First-principles data

When Tl2Sn2S5 (space group C2/c, #15) is calculated with r²SCAN+rVV10, the formation enthalpy is -0.51 eV/atom.

We ran r²SCAN on LiTaS3 (space group C2/m, #12) and found that its formation enthalpy is -1.22 eV/atom.

When BaMgPtSi2 (space group P4/nmm, #129) is calculated with r²SCAN, the formation enthalpy is -0.66 eV/atom.

When KBaCrF6 (space group P3m1, #156) is calculated with r²SCAN+U (remark: the magnetic order is undecided), the largest atomic magnetic moment is 2.40 μB, the Js is 0.28 T and the E(lowest non-FM order) − E(FM) is 0.0 meV per magnetic atom.

We ran r²SCAN+rVV10 on V5O4(PO4)2 (space group P-1, #2) and found that its V/N is 10.1 Å3/atom.

We ran r²SCAN+rVV10 on Bi2CdO6 (space group P-31m, #162) and found that its V/N is 13.9 Å3/atom. As measured, Bi2CdO6 (P321) has a volume of 13.93 Å³/atom (diffraction).

When Cu2MgO4 (space group Fd-3m, #227) is calculated with r²SCAN+rVV10, the magnetic moment is 0.57 μ_B/atom.

We ran an optimally tuned hybrid (PBE-based) on sodium monosilicide (space group P-43n, #218) and found that its theoretical band gap indirectness (E_dir − Eg) from the optimally tuned hybrid is 0.03 eV, its tuned SR EXX fraction is 27.2 % and its ⟨r²⟩ − ⟨r⟩² of the Wannier function used for tuning is 6.17 Å².